[PET-OMat-S (machine-learned potential)] ZrNi₂Si₂ (space group #129): V/N = 14 Å³ per atom; vs measured: ZrNi2Si2 (I4/mmm): volume = 13.61 Å³/atom (diffraction)
[HISS] YScAg₄(100) slab (space group #65), film thickness 5.1 Å (remark: doubtful: it includes the strain energy of another functional's geometry): E_surf = 1.1 J/m2